First-principles data

crystal & space group & case & functional & remark & result & experiment \\
\hline
BiSeI & Pnma & - & r²SCAN & - & computed band gap 1.8 eV & optical gap = 1.29 eV (roughly, at an unstated temperature, by diffuse reflectance, on a single crystal) \\
silver subfluoride (Ag2F) & P-3m1 & Na substituting for Ag, 12.5% Na & r²SCAN & - & lattice constant a 3.020 Å; lattice constant c 5.701 Å; mean distance from the doped site to its 3 nearest neighbours 2.144 Å; change in volume per atom 1.253 % & - \\
InGaAl6As8 & P1 & - & GGA-PBE & doubtful: it includes the strain energy of another functional's geometry & energy of mixing from GaAl3As4 and InAl3As4 in the Cc structure 1.377 meV/atom & - \\
AuCrO2 & C2/m & neutral Cr-on-Au antisite, 32-atom cell, from the pure elements & LDA & - & defect formation energy -0.4 eV & - \\
trigonal SnGe₂SeTe₂ & P3m1, #156 & (112̄0) facet, 6.3 Å film & GGA-PBE & doubtful: it includes the strain energy of another functional's geometry & surface energy 0.3 J/m2 & - \\
orthorhombic SnGe (tin germanide) & Pmna, #53 & (100) facet, 8.6 Å film, hydrogen-capped & GGA-PBEsol & - & computed smallest direct gap 0.777 eV & - \\
monoclinic ZrTiP₂Cl₂ & Pm, #6 & 2D form, 1 layer & r²SCAN+D3(BJ) & - & cleavage energy 0.3 J/m2 & - \\
rhombohedral intermetallic PdZn & R3̄m, #166 & neutral C in an interstitial position (Cᵢ), 32-atom cell, Pd-rich & LDA & doubtful & defect formation energy 3.0 eV & - \\
2-MnP4 & P-1 & Fe substituting for Mn, 16.7% Fe & GGA-PBE & - & net spin moment of the cell 1 μB; largest spin moment on one atom 0.653 μB & - \\
trigonal CaAl₂Ge₂ (calcium aluminum germanide) & P3̄m1, #164 & (101̄1) facet, 6.5 Å film & GGA-PBEsol & - & electron affinity 4.2 eV & - \\
Al3PAsSb & P3m1 & neutral Sb vacancy, 24-atom cell, from the pure elements & TPSS & doubtful: it includes the strain energy of another functional's geometry & defect formation energy 2.7 eV & - \\
Sc4InN5 & C2/m & - & GGA-PBEsol & - & hole mass (harmonic mean over directions) 0.511 m_e; shear modulus (Hill average) 140.6 GPa; Young's modulus (Hill average) 343.4 GPa; Poisson's ratio (Hill average) 0.221; longitudinal speed of sound in a polycrystal 8.626 km/s & - \\
TiSi & Cmmm & (100) surface, 7.2 Å film & GGA-PBEsol & - & work function 3.9 eV & - \\
ScAl2BiO6 & R3 & - & SCAN & - & energy of formation -2.9 eV/atom & - \\
rhombohedral GeSi₇ & R3, #146 & - & LDA & - & density of states within about 0.4 eV of the Fermi level 0.140 states/eV per atom & - \\
orthorhombic intermetallic TaW₃Mo & Fmm2, #42 & - & r²SCAN & - & lattice constant a 3.185 Å; lattice constant b 4.524 Å; lattice constant c 22.49 Å; density 16.98 g/cm³; mean distance to the nearest neighbour 2.734 Å; shortest distance between two atoms 2.721 Å & - \\
alpha-PbO2-type SnO₂ & - & In at the Sn position (InSn), 1 in 8 & GGA-PBE & - & substitution energy 2.2 eV & - \\
rock salt CsF & Fm3̄m, #225 & neutral vacancy on the Cs sublattice (VCs), 32-atom cell & PBE0 & - & computed gap between filled and empty levels 0.000 eV; net spin moment of the cell 1 μB; largest spin moment on one atom 0.117 μB & - \\
trigonal InAlN₂ (indium aluminum nitride) & P3m1, #156 & neutral vacancy on the Al sublattice (VAl), 36-atom cell, from the pure elements & MACE-MPA-0 (machine-learned potential) & - & defect formation energy 8.0 eV & - \\
Al₄In₂TeSe₃S₂ & - & 2D form & r²SCAN+D4 & doubtful & ionization energy 6.2 eV & - \\
cubic SnGe₇ (tin germanide) & P4̄3m, #215 & neutral vacancy on the Sn sublattice (VSn), 32-atom cell, Ge-rich & RPBE & - & defect formation energy 2.5 eV & - \\
MgHfB4 & Pmmm & Ti substituting for Hf, 25% Ti & r²SCAN & - & density of states within about 0.4 eV of the Fermi level 0.216 states/eV per atom & - \\
RbKW2O6 & Fm-3m & - & LDA & doubtful: the cell and its end members may not have kept one structure & energy of mixing from KWO3 and RbWO3 in the Pm-3m structure 1.981 meV/atom & - \\
trigonal In₈As₃PSb₄ & P3m1, #156 & - & PET-OMAD-S (machine-learned potential) & - & bulk modulus 46 GPa & - \\